Calculated properties

formula & space group & case & functional & remark & result & expt. \\
\hline
L10 FePd & P4/mmm, tetragonal & ferromagnetically ordered & SCAN & - & mean density of states in a window of roughly ±0.4 eV centred on E$_F$ 0.580 states/eV per atom; DOS spin polarization near E$_F$ -56.31 %; largest on-site spin moment 3.158 Bohr magnetons & FePd (P4/mmm): ordered moment 3.01 μB (for Fe, extrapolated from room temperature to 0 K, by neutron diffraction) \\
beta-N$_4$Sn$_3$ & - & - & PBE+D3(BJ) & - & K$_0$ 106 GPa & N4Sn3 (γ, spinel, Fd-3m): bulk modulus 149 GPa (equation of state) \\
Ge7Si9 & Pm & - & PET-OMat-S (machine-learned potential) & - & volume 22 Å³ per atom & - \\
cubic BaO$_3$Ti & Pm$\bar{3}$m, cubic & +0.8% biaxial strain parallel to (001) & PET-OMat-S (machine-learned potential) & - & volume 13 Å³ per atom & unstrained BaO3Ti (Pm-3m): volume 13.61 Å³/atom (diffraction) \\
N$_2$TaTi & R$\bar{3}$m, rhombohedral & - & MACE-MPA-0 (machine-learned potential) & - & lowest optical phonon frequency at Γ (imaginary shown as negative) 84.07 cm-1 & - \\
HgMn$_2$Te$_3$ & I$\bar{4}$m2, tetragonal & without spin polarization & r2SCAN & - & mean density of states in a window of roughly ±0.4 eV centred on E$_F$ 1.071 states/eV per atom; E − E$_{FM}$ (FM-initialized reference) 2713 meV per Mn atom & - \\
AgCdO$_4$V & Pnma, orthorhombic & -1.2% axial strain in the [001] direction & LAK & - & m$_h$* (harmonic average over directions) 2.823 m_0 & - \\
NSiVW & Pmm2, orthorhombic & - & PBE & doubtful & density 9.345 g cm⁻³; average nearest-neighbour interatomic distance 2.213 Å; unit-cell edge length a 2.756 Å; unit-cell parameter b 2.880 Å; c-axis lattice parameter 6.199 Å; average nearest-neighbor distance at the 2-coordinate V site 2.071 Å & - \\
Cu$_2$O$_3$ & Pn$\bar{3}$m, cubic & fixed Ag$_2$O$_3$ cell & TPSS & - & net magnetization 0.0 Bohr magnetons per atom & - \\
HgMg$_2$O$_4$Zn & Amm2, orthorhombic & - & LDA & - & CBM effective mass 0.20 m_0 & - \\
GeSi$_2$ & Imm2, orthorhombic & - & GW (G0W0 from PBE) & - & computed smallest valence-to-conduction band gap at the same k-point 1.552 eV & - \\
alpha-Ti & P63/mmc & +1.5% uniaxial strain along [1-100], other dimensions held & LDA & - & lowest optical phonon frequency at Γ (imaginary shown as negative) 109.0 cm-1 & - \\
rock-salt GeSe & Fm-3m & - & LDA & - & K$_0$ 72 GPa & GeSe (Pnma): bulk modulus 37.9 GPa \\
Ta3Mo & P4/mmm & -0.75% biaxial strain in the (001) plane & EAM (force field) & - & volume 17 Å³ per atom & - \\
WNb3 & P4/mmm & - & PBEsol & - & volume 17 Å³ per atom & - \\
CsF$_5$MnNi & C2/c, monoclinic & - & PBE+U & - & largest on-site spin moment 4.660 Bohr magnetons & - \\
BeClMnP & Cm, monoclinic & - & LDA & doubtful: the gap is so narrow that the bands may be inverted & m$_h$* (harmonic average over directions) 0.775 m_0 & - \\
MoCd6 & Fm-3m & - & vdW-DF & - & net magnetization 0.0 Bohr magnetons per atom & - \\
Li2TaNbO6 & R3 & +3% uniaxial strain along [1-100] & PBEsol & - & m$_h$* (harmonic average over directions) 1.978 m_0; ΔE vs. the undeformed cell 4.868 meV atom⁻¹; uniaxial stress (tension positive) 5.219 GPa & - \\
Co$_3$Cu$_3$NbTa & P$\bar{6}$m2, hexagonal & ε$_{biax}$ = +2.4% in the (11$\bar{2}$0) plane, all other strains zero & r2SCAN & - & mean density of states in a window of roughly ±0.2 eV centred on E$_F$ 0.786 states/eV per atom; ΔE vs. the undeformed cell 21.24 meV atom⁻¹; mean biaxial stress (tension positive) 10.82 GPa & - \\
NaNbSe$_2$ & P6$_3$/mmc, hexagonal & - & PBEsol & - & K$_0$ 67 GPa & - \\
GeO$_6$Si$_2$ & C2, monoclinic & -1% axial strain in the [001] direction & PET-OMAD-S (machine-learned potential) & without LO-TO splitting & maximum zone-center phonon frequency (no LO-TO splitting) 1085 cm-1 & - \\
Cs4PCl & P-6m2 & - & optB86b-vdW & doubtful: it includes the strain energy of another functional's geometry & ΔE$_f$ -0.9 eV atom⁻¹ & - \\
HfO$_4$Si & P$\bar{4}$2$_1$m, tetragonal & - & PBEsol & without LO-TO splitting & maximum zone-center phonon frequency (no LO-TO splitting) 873 cm-1 & HfO4Si (I41/amd): highest zone-centre phonon 1018 cm⁻¹ (Raman spectroscopy) \\
As$_3$CsHgO$_6$ & R3, rhombohedral & - & LDA & - & CBM effective mass 0.98 m_0 & - \\
NiSi$_4$Zr & P2/c, monoclinic & - & PBEsol & - & volume 15 Å³ per atom & - \\
C$_4$NbTa$_2$W & R3m, rhombohedral & +3% shear, axes [1$\bar{1}$00] and [11$\bar{2}$0] & r2SCAN & - & mean density of states in a window of roughly ±0.2 eV centred on E$_F$ 0.332 states/eV per atom & - \\
Ge$_4$Si$_3$Sn$_3$ & R3m, rhombohedral & - & GFN1-xTB (tight binding) & without LO-TO splitting & maximum zone-center phonon frequency (no LO-TO splitting) 396 cm-1 & - \\
MgS$_3$Zr & P1, triclinic & - & PBEsol & doubtful: it relaxed to a cell whose proportions differ from the given one's by over 8% & CBM effective mass 0.57 m_0 & - \\
GeSi5N8 & I-4 & - & PET-OMat-S (machine-learned potential) & - & ΔE$_f$ -0.9 eV atom⁻¹ & - \\
N$_5$Ti$_3$Zr$_2$ & C2/m, monoclinic & +2.4% axial strain in the [001] direction & rVV10 & - & mean density of states in a window of roughly ±0.2 eV centred on E$_F$ 0.434 states/eV per atom & - \\
Cu2HgSnS4 & I-4 & - & SevenNet-0 (machine-learned potential) & - & total-energy difference E − E_I$\bar{4}$2m 3.85 meV atom⁻¹ & - \\